Calculated properties

Sc<sub>2</sub>Rh<sub>3</sub>In<sub>2</sub> intermetallic (space group R-3m) was studied in r2SCAN, where its resistivity at 300 K equals 13.9 μΩ cm. Within MACE-MPA-0 (machine-learned potential), Au<sub>2</sub>AgZn intermetallic (space group R-3m) is found to have a lowest optical phonon at the zone centre (negative if imaginary) of 39.49 cm⁻¹. Within PBEsol, SmLa<sub>2</sub>O<sub>4</sub>Br (space group P4/mmm) (remark: without LO-TO splitting) is found to have a top optical phonon of 526 cm⁻¹. lead(II) oxide (PbO) (space group Pnma) was studied in r2SCANh, where its computed band gap equals 2.63 eV. Measurements on PbO (phase not stated) find a band gap of 2.8 eV. Within HSE06, La<sub>6</sub>MoO<sub>12</sub> (lanthanum molybdenum oxide) (space group R-3) (under biaxial strain of +1.5% in the (10-10) plane, other dimensions fixed) is found to have a computed band gap of 3.78 eV. Within PBEsol, LiLaS<sub>2</sub> (lithium lanthanum sulfide) (space group R-3m) is found to have a lowest optical phonon at the zone centre (negative if imaginary) of 137.3 cm⁻¹. Within LDA, Ga<sub>2</sub>SeTe<sub>2</sub> (space group Imm2) ((001) biaxial strain, ε = +1%) is found to have a volume of 27.9 Å³ per atom. Within r2SCAN, YPdP (yttrium palladium phosphide) (space group F-43m) (remark: without LO-TO splitting) is found to have a top optical phonon of 218 cm⁻¹. Heusler ScCo<sub>2</sub>Sn (under an applied pressure of 10 GPa) was studied in PBEsol, where its density of states within about 0.2 eV of the Fermi level equals 0.384 states/eV per atom, its mean Fermi velocity equals 3.952 10⁵ m/s, its spin polarisation near the Fermi level equals 71.20 % and its largest spin moment on one atom equals 0.599 μB. In the lab, ScCo2Sn (Fm-3m) at ambient pressure shows an ordered moment of 0.55 μB (for Co, magnetization at 5 K). ordered Cd<sub>0.6</sub>Hg<sub>0.4</sub>S<sub>0.8</sub>Te<sub>0.2</sub> (space group Imm2) ((100) biaxial strain, ε = -3%) was studied in HISS+SOC, where its computed smallest direct gap equals 0.998 eV, its energy relative to the unstrained cell equals 13.83 meV/atom and its mean in-plane stress, positive in tension equals -2.738 GPa. Within PET-MAD-S 1.6+D3(BJ) (machine-learned potential), ordered Zn<sub>0.25</sub>Cd<sub>0.75</sub>S<sub>0.5</sub>Te<sub>0.5</sub> (space group Cm) is found to have a bulk modulus of 51 GPa. AuHg2GaS4 (space group I-42m) was studied in HSE06, where its energy of formation equals -0.35 eV per atom.